{"compound": "monoclinic Hf6Al3CN2", "space_group": "C2/m, #12", "method": "HSE12s", "atomic volume [A^3/atom]": 16.0}
{"compound": "Ba2Pt2SnSbGe4", "space_group": "Amm2", "method": "GGA-PBEsol", "atomic volume [A^3/atom]": 23.0}
{"compound": "cubic HfV3C4", "space_group": "Pm-3m, #221", "method": "r2SCAN-L", "atomic volume [A^3/atom]": 10.0}
{"compound": "InAl5AsSb5", "space_group": "P3m1", "system": "+1.5% biaxial strain in the (11-20) plane", "method": "HSE06 hybrid DFT", "atomic volume [A^3/atom]": 29.8}
{"compound": "4H-tin disulfide", "system": "at a pressure of 4 GPa", "method": "DFT-LDA", "atomic volume [A^3/atom]": 19.9}
{"compound": "Pb4SSe2Te", "space_group": "P4/mmm", "system": "-1% biaxial strain in the (001) plane", "method": "r2SCAN meta-GGA", "atomic volume [A^3/atom]": 29.7}
{"compound": "Hf2IrAg", "space_group": "P4/mmm", "method": "MACE-MPA-0 (machine-learned potential)", "atomic volume [A^3/atom]": 18.5}
{"compound": "rhombohedral ordered In0.8Ga0.2As0.8Sb0.2", "space_group": "R3m, #160", "method": "DFT-LDA", "atomic volume [A^3/atom]": 27.6}
{"compound": "tetragonal ScAl2N3", "space_group": "I-4m2, #119", "system": "at a pressure of 10 GPa", "method": "GGA-PBEsol", "atomic volume [A^3/atom]": 11.1}
{"compound": "GaPO4", "space_group": "I-4", "method": "SevenNet-0 (machine-learned potential)", "atomic volume [A^3/atom]": 15.7, "experimental value": "GaPO4 (P3121): volume 12.60 Å³/atom (173 K, diffraction)"}
{"compound": "orthorhombic Ta3WSi2", "space_group": "Fmm2, #42", "method": "PET-OMAD-S (machine-learned potential)", "atomic volume [A^3/atom]": 15.4}
{"compound": "Hf2Co", "space_group": "I4/mcm", "method": "GGA-PBEsol", "atomic volume [A^3/atom]": 17.3}
{"compound": "cubic CeSn3O8", "space_group": "Pm-3m, #221", "method": "optPBE-vdW", "atomic volume [A^3/atom]": 12.1}
{"compound": "hexagonal InBiO2", "space_group": "P63/mmc, #194", "method": "BEEF-vdW", "atomic volume [A^3/atom]": 17.7}
{"compound": "tetragonal ordered AlP0.5As0.5", "space_group": "P-4m2, #115", "system": "at a pressure of 8 GPa", "method": "GFN1-xTB (tight binding)", "atomic volume [A^3/atom]": 19.6}
{"compound": "NaRb2TlF6", "space_group": "R-3", "method": "GGA-PBEsol", "atomic volume [A^3/atom]": 17.2}
{"compound": "triclinic CoSnCl5F", "space_group": "P1, #1", "system": "at a pressure of 2 GPa", "method": "GGA-PBEsol", "atomic volume [A^3/atom]": 19.7}
{"compound": "orthorhombic NbVB4", "space_group": "Pmma, #51", "system": "superlattice with a 2 + 2 repeat", "method": "MS2", "atomic volume [A^3/atom]": 8.5}
{"compound": "tetragonal YNi2Ge2", "space_group": "I4/mmm, #139", "method": "AM05", "atomic volume [A^3/atom]": 15.7}
{"compound": "tetragonal NbCoGa2", "space_group": "P4/mmm, #123", "method": "MACE-MPA-0 (machine-learned potential)", "atomic volume [A^3/atom]": 14.2}
{"compound": "cubic TiNiCo4", "space_group": "F-43m, #216", "method": "EAM (force field)", "atomic volume [A^3/atom]": 12.5}
{"compound": "Cu2ZnSnS4", "space_group": "I-4", "system": "+3% uniaxial strain along [001]", "method": "r2SCAN+SOC", "atomic volume [A^3/atom]": 20.0, "experimental value": "unstrained Cu2ZnSnS4 (I-4): volume 20.02 Å³/atom (293 K, diffraction)"}
{"compound": "tetragonal Rb2ZnGeTe4", "space_group": "I-42m, #121", "method": "rSCAN", "atomic volume [A^3/atom]": 34.8}
{"compound": "orthorhombic TiSn3O8", "space_group": "C222, #21", "method": "PBE0", "atomic volume [A^3/atom]": 13.0}